| Crystal | Space group | System | Functional | Computed E_gap [eV] | expt. |
|---|---|---|---|---|---|
| PbP2O6 | C2/m, No. 12 | - | HSEsol | 5.56 | - |
| gallium(II) sulfide | R-3m, No. 166 | -1% [0001] uniaxial strain | GW (G₀W₀@HSE06) | 2.68 | GaS (3-layer polytype, R-3m): band gap = 2.55 eV (film, room-temperature photoluminescence) |
| Pb4CdSTe4 | R-3m | at 6 GPa | CAM-B3LYP | 2.72 | - |
| D022 VNi3 | - | (001) plane strained biaxially by +1.5% | DFT (PBEsol) | 0.00 | - |
| HfTaNb2C2 | P3m1 | - | hybrid DFT (HSE06) | 0.00 | - |
| Ag2ZnGeS2Se2 | Fmm2 | - | hybrid DFT (HSE06) | 1.11 | - |
| HgTe | F-43m | +1.5% biaxial strain in the (110) plane, other dimensions held | hybrid DFT (HSE06) | 0.00 | unstrained HgTe (zincblende, F-43m): band gap = 0.0 eV (298 K, zero-gap, direct) |
| ditantalum boride | R3m, No. 160 | with the lattice vectors of Zr2B | MS-B86bl | 0.00 | unstrained Ta2B (C16 (Al2Cu type), I4/mcm): band gap = 0 eV (a metal, no gap) |
| HgIn4As4S | R3m | - | hybrid DFT (HSE06) | 0.32 | - |
| CaTiPt2Sn | I-4m2, No. 119 | with the lattice vectors of CaTiPt2Al | hybrid DFT (HSE06) | 0.00 | - |
| SnSi3 | Imm2, No. 44 | -1.6% [001] uniaxial strain | M08-HX | 2.46 | - |
| AuB | P-3m1, No. 164 | - | DFT (r2SCAN) | 0.00 | - |
| GeSi2 | I41/amd | - | DFT (PBEsol) | 0.36 | - |
| Re2GaC | R3m, No. 160 | - | optPBE-vdW | 0.00 | - |
| W2Co3Al | Cmmm | -3.6% biaxial strain in the (001) plane | hybrid DFT (HSE06) | 0.00 | - |
| ZnGeSe3 | R-3, No. 148 | - | hybrid DFT (HSE06) | 0.70 | - |